Computed values

[DFT-PBE] In2CO in Imma: mean atomic volume = 14 A^3/atom
[LDA+SOC] AlB2-type ThAl2, +1.2% uniaxial deformation along [0001]: DOS near EF (about ±0.2 eV) = 0.203 states/eV per atom, average band velocity magnitude at EF = 3.909 10⁵ m/s
[Vashishta (force field)] zinc-blende InP, under biaxial strain of +2.4% in the (001) plane (remark: without LO-TO splitting): maximum zone-center phonon frequency (no LO-TO splitting) = 303 cm⁻¹; vs experiment: unstrained InP (zinc blende, F-43m): highest zone-centre phonon 302 cm⁻¹ (confocal micro-Raman)
[DFT-PBE] MgTe in P63mc: lattice parameter a = 4.605 Å, c = 15.01 Å, theoretical density = 3.660 g cm⁻³, mean nearest-neighbour distance = 2.817 Å, shortest Te–neighbor distance in the first coordination shell = 2.815 Å, d_max from Te to its first coordination shell = 2.820 Å; vs experiment: MgTe (wurtzite, P63mc): density 3.85 g/cm³